formula, symmetry, case, functional, remark, volume per atom [Å^3/atom], lab value
trigonal NiPdSiSr, #164, -, r2SCAN, -, 19.8, -
tetragonal NSc₂YZn, #123, -, mBEEF, -, 18.8, -
CuCN, P6mm, +2.4% biaxial strain in the (11-20) plane, BLYP, doubtful: it relaxed to a cell whose proportions differ from the given one's by over 8%, 20.1, -
Pd4Cu3Sn2, C2/m, -2% biaxial strain in the (100) plane, r2SCAN+D3(BJ)-ATM, -, 14.6, -
fergusonite lutetium tantalate, #15, -, PBEsol, -, 11.8, LuTaO4 (P2/c): volume = 11.92 Å³/atom (diffraction)
trigonal Co₂Nb₃NiSi₃, #156, -, BEEF-vdW, -, 15.4, -
rhombohedral InLa₂Te, #166, "chemically ordered, C2/m", PBEsol, -, 33.2, -
orthorhombic CN₂NbW₂, #38, uniaxial [100] strain of -2%, r2SCAN, -, 10.4, -
rhombohedral Hf₂Se₆Ta, #148, (0001)-plane biaxial strain: +1.6%, r2SCAN+D3(BJ), -, 24.5, -
tetragonal Al₃CuMo₂, #123, -, HISS, -, 14.8, -
Li5Si, P-62m, -, PBEsol, -, 15.5, -
LaNiGe, P63/mmc, -, PET-OMat-S (machine-learned potential), -, 21.3, -